First-principles data

## CsPb2AlO6 (space group C2/m)
a learned potential, on a structure that the potential relaxed and DFT didn't results
MLIP-relaxed volume (no DFT relaxation): 18.39 Å3/atom
MLIP formation energy (MLIP-relaxed structure, no DFT relaxation): -1.653 eV atom⁻¹
MLP-predicted formation energy with respect to competing phases for a structure relaxed by the MLP only, without DFT: 77 meV/atom

## VN (space group P6₃/mmc, #194)
a learned potential, on a structure that the potential relaxed and DFT didn't results
MLIP-relaxed volume (no DFT relaxation): 8.60 Å3/atom
MLIP formation energy (MLIP-relaxed structure, no DFT relaxation): -1.039 eV atom⁻¹
MLP-predicted formation energy with respect to competing phases for a structure relaxed by the MLP only, without DFT: 157 meV/atom
observed: VN (Fm-3m): volume 8.82 Å³/atom (293 K, diffraction), formation enthalpy -217.2 kJ/mol (298 K)

## Mg₃BN₃ (space group P6₃/m, #176)
a learned potential, on a structure that the potential relaxed and DFT didn't results
MLIP-relaxed volume (no DFT relaxation): 13.04 Å3/atom
MLIP formation energy (MLIP-relaxed structure, no DFT relaxation): -0.873 eV atom⁻¹
MLP-predicted formation energy with respect to competing phases for a structure relaxed by the MLP only, without DFT: 152 meV/atom
observed: Mg3BN3 (P63/mmc): volume 12.46 Å³/atom (diffraction)

## KTi₂Se₃ (space group P3̄m1, #164)
a learned potential, on a structure that the potential relaxed and DFT didn't results
MLIP-relaxed volume (no DFT relaxation): 21.44 Å3/atom
MLIP formation energy (MLIP-relaxed structure, no DFT relaxation): -1.263 eV atom⁻¹
MLP-predicted formation energy with respect to competing phases for a structure relaxed by the MLP only, without DFT: 97 meV/atom

## KFeI₄ (space group P4/nbm, #125)
a learned potential, on a structure that the potential relaxed and DFT didn't results
MLIP-relaxed volume (no DFT relaxation): 41.22 Å3/atom

## Ho₄OsAg₃ (space group Im3̄m, #229)
a learned potential, on a structure that the potential relaxed and DFT didn't results
MLIP-relaxed volume (no DFT relaxation): 21.65 Å3/atom
MLIP formation energy (MLIP-relaxed structure, no DFT relaxation): -0.223 eV atom⁻¹
MLP-predicted formation energy with respect to competing phases for a structure relaxed by the MLP only, without DFT: 50 meV/atom

## Li₄SiO₄ (space group I4̄, #82)
a learned potential, on a structure that the potential relaxed and DFT didn't results
MLIP-relaxed volume (no DFT relaxation): 11.30 Å3/atom
MLIP formation energy (MLIP-relaxed structure, no DFT relaxation): -2.609 eV atom⁻¹
MLP-predicted formation energy with respect to competing phases for a structure relaxed by the MLP only, without DFT: 72 meV/atom
observed: Li4SiO4 (P21/m): formation enthalpy -552.5 kcal/mol (298 K)

## Li14N5 (space group R-3m)
a learned potential, on a structure that the potential relaxed and DFT didn't results
MLIP-relaxed volume (no DFT relaxation): 10.64 Å3/atom
MLIP formation energy (MLIP-relaxed structure, no DFT relaxation): -0.375 eV atom⁻¹
MLP-predicted formation energy with respect to competing phases for a structure relaxed by the MLP only, without DFT: 65 meV/atom

## Na₃MgNbO₅ (space group P1̄, #2)
a learned potential, on a structure that the potential relaxed and DFT didn't results
MLIP-relaxed volume (no DFT relaxation): 11.26 Å3/atom
MLIP formation energy (MLIP-relaxed structure, no DFT relaxation): -2.547 eV atom⁻¹
MLP-predicted formation energy with respect to competing phases for a structure relaxed by the MLP only, without DFT: 39 meV/atom

## Li₃BO₃ (space group P1̄, #2)
a learned potential, on a structure that the potential relaxed and DFT didn't results
MLIP-relaxed volume (no DFT relaxation): 9.15 Å3/atom
MLIP formation energy (MLIP-relaxed structure, no DFT relaxation): -2.511 eV atom⁻¹
MLP-predicted formation energy with respect to competing phases for a structure relaxed by the MLP only, without DFT: 28 meV/atom
observed: Li3BO3 (P21/c): volume 8.74 Å³/atom (diffraction)

## Ba2Ge5S12 (space group P1)
a learned potential, on a structure that the potential relaxed and DFT didn't results
MLIP-relaxed volume (no DFT relaxation): 23.55 Å3/atom
MLIP formation energy (MLIP-relaxed structure, no DFT relaxation): -0.891 eV atom⁻¹
MLP-predicted formation energy with respect to competing phases for a structure relaxed by the MLP only, without DFT: 48 meV/atom

## Cs₂ZrTeO₆ (space group Fm3̄m, #225)
a learned potential, on a structure that the potential relaxed and DFT didn't results
MLIP-relaxed volume (no DFT relaxation): 14.02 Å3/atom
MLIP formation energy (MLIP-relaxed structure, no DFT relaxation): -2.075 eV atom⁻¹
MLP-predicted formation energy with respect to competing phases for a structure relaxed by the MLP only, without DFT: 197 meV/atom

## LiGdO₂ (space group P1̄, #2)
a learned potential, on a structure that the potential relaxed and DFT didn't results
MLIP-relaxed volume (no DFT relaxation): 12.78 Å3/atom
MLIP formation energy (MLIP-relaxed structure, no DFT relaxation): -3.110 eV atom⁻¹
MLP-predicted formation energy with respect to competing phases for a structure relaxed by the MLP only, without DFT: 54 meV/atom

## Zr4Co8Sn4C (space group P42/mmc)
a learned potential, on a structure that the potential relaxed and DFT didn't results
MLIP-relaxed volume (no DFT relaxation): 14.83 Å3/atom
MLIP formation energy (MLIP-relaxed structure, no DFT relaxation): -0.285 eV atom⁻¹
MLP-predicted formation energy with respect to competing phases for a structure relaxed by the MLP only, without DFT: 168 meV/atom

## CsFeSO₅ (space group C2, #5)
a learned potential, on a structure that the potential relaxed and DFT didn't results
MLIP-relaxed volume (no DFT relaxation): 19.89 Å3/atom
MLIP formation energy (MLIP-relaxed structure, no DFT relaxation): -1.796 eV atom⁻¹
MLP-predicted formation energy with respect to competing phases for a structure relaxed by the MLP only, without DFT: 106 meV/atom

## SmMoTe₅ (space group P1̄, #2)
a learned potential, on a structure that the potential relaxed and DFT didn't results
MLIP-relaxed volume (no DFT relaxation): 28.23 Å3/atom
MLIP formation energy (MLIP-relaxed structure, no DFT relaxation): -0.740 eV atom⁻¹
MLP-predicted formation energy with respect to competing phases for a structure relaxed by the MLP only, without DFT: 44 meV/atom

## RbNa₅O₄ (space group P4/nmm, #129)
a learned potential, on a structure that the potential relaxed and DFT didn't results
MLIP-relaxed volume (no DFT relaxation): 14.97 Å3/atom
MLIP formation energy (MLIP-relaxed structure, no DFT relaxation): -1.309 eV atom⁻¹
MLP-predicted formation energy with respect to competing phases for a structure relaxed by the MLP only, without DFT: 39 meV/atom

## MgTiTe₂ (space group P3̄m1, #164)
a learned potential, on a structure that the potential relaxed and DFT didn't results
MLIP-relaxed volume (no DFT relaxation): 24.41 Å3/atom
MLIP formation energy (MLIP-relaxed structure, no DFT relaxation): -0.805 eV atom⁻¹
MLP-predicted formation energy with respect to competing phases for a structure relaxed by the MLP only, without DFT: 126 meV/atom

## Y₂Mn₆O₉ (space group C2/m, #12)
a learned potential, on a structure that the potential relaxed and DFT didn't results
MLIP-relaxed volume (no DFT relaxation): 11.65 Å3/atom
MLIP formation energy (MLIP-relaxed structure, no DFT relaxation): -2.538 eV atom⁻¹
MLP-predicted formation energy with respect to competing phases for a structure relaxed by the MLP only, without DFT: 74 meV/atom

## KVOF3 (space group P4/nmm)
a learned potential, on a structure that the potential relaxed and DFT didn't results
MLIP-relaxed volume (no DFT relaxation): 13.62 Å3/atom
MLIP formation energy (MLIP-relaxed structure, no DFT relaxation): -2.939 eV atom⁻¹
MLP-predicted formation energy with respect to competing phases for a structure relaxed by the MLP only, without DFT: 73 meV/atom

## SmMg4PdCd4 (space group P4/m)
a learned potential, on a structure that the potential relaxed and DFT didn't results
MLIP-relaxed volume (no DFT relaxation): 20.78 Å3/atom
MLIP formation energy (MLIP-relaxed structure, no DFT relaxation): -0.269 eV atom⁻¹
MLP-predicted formation energy with respect to competing phases for a structure relaxed by the MLP only, without DFT: 58 meV/atom

## VWO₅Cl (space group Pmc2₁, #26)
a learned potential, on a structure that the potential relaxed and DFT didn't results
MLIP-relaxed volume (no DFT relaxation): 14.82 Å3/atom
MLIP formation energy (MLIP-relaxed structure, no DFT relaxation): -2.000 eV atom⁻¹
MLP-predicted formation energy with respect to competing phases for a structure relaxed by the MLP only, without DFT: 100 meV/atom

## Rb₂La₄O₇ (space group Pm, #6)
a learned potential, on a structure that the potential relaxed and DFT didn't results
MLIP-relaxed volume (no DFT relaxation): 19.06 Å3/atom
MLIP formation energy (MLIP-relaxed structure, no DFT relaxation): -3.148 eV atom⁻¹
MLP-predicted formation energy with respect to competing phases for a structure relaxed by the MLP only, without DFT: 73 meV/atom

## NaSbB₂O₆ (space group C2/c, #15)
a learned potential, on a structure that the potential relaxed and DFT didn't results
MLIP-relaxed volume (no DFT relaxation): 8.93 Å3/atom
MLIP formation energy (MLIP-relaxed structure, no DFT relaxation): -2.167 eV atom⁻¹
MLP-predicted formation energy with respect to competing phases for a structure relaxed by the MLP only, without DFT: 126 meV/atom

## LiRuO₄ (space group C2/m, #12)
a learned potential, on a structure that the potential relaxed and DFT didn't results
MLIP-relaxed volume (no DFT relaxation): 10.17 Å3/atom
MLIP formation energy (MLIP-relaxed structure, no DFT relaxation): -0.949 eV atom⁻¹
MLP-predicted formation energy with respect to competing phases for a structure relaxed by the MLP only, without DFT: 208 meV/atom

## W₃Mo₄Mn (space group Im3̄m, #229)
a learned potential, on a structure that the potential relaxed and DFT didn't results
MLIP-relaxed volume (no DFT relaxation): 15.32 Å3/atom
MLIP formation energy (MLIP-relaxed structure, no DFT relaxation): 0.078 eV atom⁻¹
MLP-predicted formation energy with respect to competing phases for a structure relaxed by the MLP only, without DFT: 78 meV/atom

## LuMn₄Si₂ (space group Cmmm, #65)
a learned potential, on a structure that the potential relaxed and DFT didn't results
MLIP-relaxed volume (no DFT relaxation): 13.83 Å3/atom
MLIP formation energy (MLIP-relaxed structure, no DFT relaxation): -0.400 eV atom⁻¹
MLP-predicted formation energy with respect to competing phases for a structure relaxed by the MLP only, without DFT: 22 meV/atom

## KAgSb₂O₆ (space group C2/m, #12)
a learned potential, on a structure that the potential relaxed and DFT didn't results
MLIP-relaxed volume (no DFT relaxation): 16.28 Å3/atom
MLIP formation energy (MLIP-relaxed structure, no DFT relaxation): -1.450 eV atom⁻¹
MLP-predicted formation energy with respect to competing phases for a structure relaxed by the MLP only, without DFT: 102 meV/atom

## YPb (space group I41/amd)
a learned potential, on a structure that the potential relaxed and DFT didn't results
MLIP-relaxed volume (no DFT relaxation): 28.01 Å3/atom
MLIP formation energy (MLIP-relaxed structure, no DFT relaxation): -0.652 eV atom⁻¹
MLP-predicted formation energy with respect to competing phases for a structure relaxed by the MLP only, without DFT: 28 meV/atom

## CaBiWPO8 (space group I-4m2)
a learned potential, on a structure that the potential relaxed and DFT didn't results
MLIP-relaxed volume (no DFT relaxation): 13.63 Å3/atom
MLIP formation energy (MLIP-relaxed structure, no DFT relaxation): -2.386 eV atom⁻¹
MLP-predicted formation energy with respect to competing phases for a structure relaxed by the MLP only, without DFT: 87 meV/atom

## K₈B₄₈P₁₄Te₃ (space group R3̄m, #166)
a learned potential, on a structure that the potential relaxed and DFT didn't results
MLIP-relaxed volume (no DFT relaxation): 15.07 Å3/atom
MLIP formation energy (MLIP-relaxed structure, no DFT relaxation): -0.402 eV atom⁻¹
MLP-predicted formation energy with respect to competing phases for a structure relaxed by the MLP only, without DFT: 61 meV/atom

## Ta₂FeSi₂ (space group Immm, #71)
a learned potential, on a structure that the potential relaxed and DFT didn't results
MLIP-relaxed volume (no DFT relaxation): 13.93 Å3/atom
MLIP formation energy (MLIP-relaxed structure, no DFT relaxation): -0.537 eV atom⁻¹
MLP-predicted formation energy with respect to competing phases for a structure relaxed by the MLP only, without DFT: 27 meV/atom